DFT results

When the LaPtGe2 (105) surface (Immm, No. 71) is calculated with r2SCAN, the surface energy is 0.9 J/m2. When Cd in Al9Ga27N36 is calculated with VASP (PBE+U), the log10 of the hole capture coefficient is -7.38 cm³/s and the radiative electron capture coefficient is 0.480 10⁻¹³ cm³/s. When ThPt2 (I4/mmm, No. 139) is calculated with r2SCAN, the net magnetic moment is 0.0 μB/atom. When the (010) surface of SiNI (Pca21) is calculated with HSE06, with the vacuum from r²SCAN+rVV10, the ionisation energy by HSE06 is 5.65 eV and the electron affinity by HSE06 is 2.10 eV. When YPb3 (Pm-3m, No. 221) is calculated with PBE, the net magnetic moment is 0.0 μB/atom. We ran r²SCAN+rVV10 on KRh2Sb2 (I4/mmm, No. 139) and found that its net magnetic moment is 0.0 μB/atom. We ran HSE06 on HfB2O5 (P21/c, No. 14) and found that its calculated band gap is 6.3 eV. When ThFeH6 (R-3m, No. 166) is calculated with r2SCAN, the density is 7.88 g/cm³ and the cohesive energy is 3.50 eV/atom. When the Σ = 5 (210) CSL boundary in Cu with B and Zr segregants is calculated with our DFT code (PBE), the work of separation is 3.06 J/m², the segregation energy is -1.59 eV per solute and the boundary expansion is 1.02 Å. When Li3OCl (P4/nmm, No. 129) is calculated with HSE06, the calculated least direct gap is 6.20 eV. When the Cd2GeS4 (101) surface (I-42m, No. 121) is calculated with HSE06, with the vacuum from r²SCAN+rVV10, the ionisation energy by HSE06 is 7.19 eV and the electron affinity by HSE06 at the most stable face is 3.98 eV. We ran r2SCAN on ScInS2 (R-3m) and found that its net magnetic moment is 0.0 μB/atom. When Os/Co/Rh(111), 80 °C, 10000 Pa is calculated with RPBE, the lowest exchange energy with the second layer is -0.08 eV, the barrier of O + H is 1.63 eV and the barrier of OH + H is 0.87 eV. When BaCuGe (Pnma) is calculated with r²SCAN, for its lowest face, the surface energy is 0.54 J/m² and the work function is 2.28 eV. We ran r2SCAN on perovskite ThTaN3 and found that its formation energy is -1.5 eV/atom. When Se in Al36Ga12N48 at +2% strain is calculated with our DFT code (r²SCAN, Freysoldt), the (+/−) depth is -0.602 eV and the correlation energy U is 1.31 eV. When the (0001) surface of PaPt6B2 (R-3m) is calculated with RPBE, the adsorption energy of C by RPBE is 3.79 eV, the adsorption energy of CH3 by RPBE is 0.73 eV and the adsorption energy of C less that of CH3 by RPBE is 3.06 eV. When an impurity atom of calcium in the Al17Ga19N36 lattice is calculated with HSE06 configuration-coordinate curves (equal parabolas), with PBE+U band edges corrected to HSE06, the barrier to hole capture is 0.132 eV. When Sr2TeCl2 (P-3m1, No. 164) is calculated with r²SCAN+rVV10, the net magnetic moment is 0.0 μB/atom. When Sm2Bi4O9 (Ibam, No. 72) is calculated with r2SCAN (remark: 4f moments left out), the net magnetic moment is 0.0 μB/atom. We ran r²SCAN+rVV10 on the TlScSe2 (0001) surface (P63/mmc, No. 194) (different surface termination) (remark: may be polar) and found that its surface energy is 0.8 J/m2. We ran HSE06 with spin-orbit coupling on NbO2Br (P21/m, No. 11) and found that its calculated band gap is 2.7 eV. When AgO (Fm-3m, No. 225) is calculated with r2SCAN, the volume is 12 Å³/atom. Experiment gives AgO (C2/c) a volume of 13.31 Å³/atom (diffraction). When the TlNbO4 (010) surface (P2/c, No. 13) is calculated with HSE06, with the vacuum from r²SCAN, the electron affinity by HSE06 is 4.14 eV and the ionisation energy by HSE06 is 7.70 eV.